[r2SCAN] Ti7Ga5 (P4/mmm): volume = 15.7 Å³/atom
[r2SCAN] Br1 In1 (P4mm, #99): volume = 32.2 Å³/atom; vs experiment: Br1 In1 (Cmcm): volume = 32.67 Å³/atom (diffraction)